Computed values

## orthorhombic MgNiTh₂N₄ (magnesium nickel thorium nitride) [No. 25], +1.5% shear strain between [001] and [100]
HSE12s results
remark: doubtful
calculated direct band gap: 1.743 eV

## orthorhombic Ca₄SeTe₃ [No. 65]
HSE results
calculated direct band gap: 2.326 eV

## orthorhombic Al₂In₂PAsSb₂ [No. 42], +1% uniaxial strain along [100]
GGA-PBEsol results
calculated direct band gap: 0.320 eV

## trigonal Zr₂Ru₃Sn intermetallic [No. 164]
HISS+SOC results
calculated direct band gap: 1.230 eV

## orthorhombic bismuth orthoniobate (BiNbO₄) [No. 36]
r²SCAN results
calculated direct band gap: 3.149 eV
expt.: BiNbO4 (P-1): optical gap 3.36 eV (at an unstated temperature, by diffuse reflectance, on a polycrystal)

## tetragonal AlBP₂ [No. 115], +1% biaxial strain in the (001) plane
MS2 results
calculated direct band gap: 1.237 eV

## monoclinic ZrSnPtSe₆ (zirconium tin platinum selenide) [No. 8]
optB86b-vdW results
calculated direct band gap: 0.884 eV

## Ca4AsP11 [P1], +2% biaxial strain in the (100) plane
rMGGAC results
calculated direct band gap: 1.692 eV

## trigonal CaMg₂P₂O₈ [No. 147]
HSE results
calculated direct band gap: 6.836 eV

## SrCa3Te2S2 [Cmmm], +1.5% biaxial strain in the (001) plane, other dimensions held
HSE results
calculated direct band gap: 2.766 eV

## BCl [P42/nmc], at 0.5 GPa
HSE06+D3 results
calculated direct band gap: 4.318 eV

## wurtzite boron monophosphide
M06-HF results
calculated direct band gap: 7.614 eV
expt.: BP (F-43m): smallest direct gap 4.25 eV (film, photo- and electroreflectance)

## trigonal Li₂BaCaAs₂ (lithium barium calcium arsenide) [No. 164]
r2SCANh results
calculated direct band gap: 1.752 eV

## tetragonal MgCdTe₂ (magnesium cadmium telluride) [No. 115]
SG4 results
calculated direct band gap: 1.470 eV

## rhombohedral Sn₂Ge₃SiN₈ [No. 160], +0.75% uniaxial strain along [0001]
HSE results
calculated direct band gap: 2.719 eV

## MgZnO2 [Pmn21], +1.6% biaxial strain in the (001) plane, other dimensions held
DD-r2SCANH results
calculated direct band gap: 4.585 eV
expt.: MgZnO2 (alloy, P63mc): band gap 4.5 eV (film)

## monoclinic P₂Se [No. 11], +0.75% biaxial strain in the (001) plane
revM11 results
calculated direct band gap: 4.660 eV

## monoclinic Ag₂Al₂SSe₃ [No. 5], +2.4% uniaxial strain along [100]
OFR2 results
calculated direct band gap: 1.524 eV

## trigonal Sr₃Ti₂ZrO₉ (strontium titanium zirconium oxide) [No. 164], -1.2% biaxial strain in the (0001) plane
HSE results
calculated direct band gap: 3.974 eV

## trigonal MgHfN₂ (magnesium hafnium nitride) [No. 156]
r2SCAN+rVV10 results
calculated direct band gap: 3.664 eV

## hexagonal NaICl₂ [No. 194]
r2SCANh+SOC results
calculated direct band gap: 1.971 eV

## tetragonal yttrium orthoniobate [No. 88]
HSE results
calculated direct band gap: 5.746 eV
expt.: YNbO4 (C2/c): optical gap 4.3 eV (luminescence excitation spectrum)

## tetragonal SrCu₂S₂ (strontium copper sulfide) [No. 139]
HSE results
calculated direct band gap: 2.208 eV

## monoclinic SrGeP₂O₈ [No. 12], +0.5% uniaxial strain along [010]
RS-DDH results
calculated direct band gap: 8.383 eV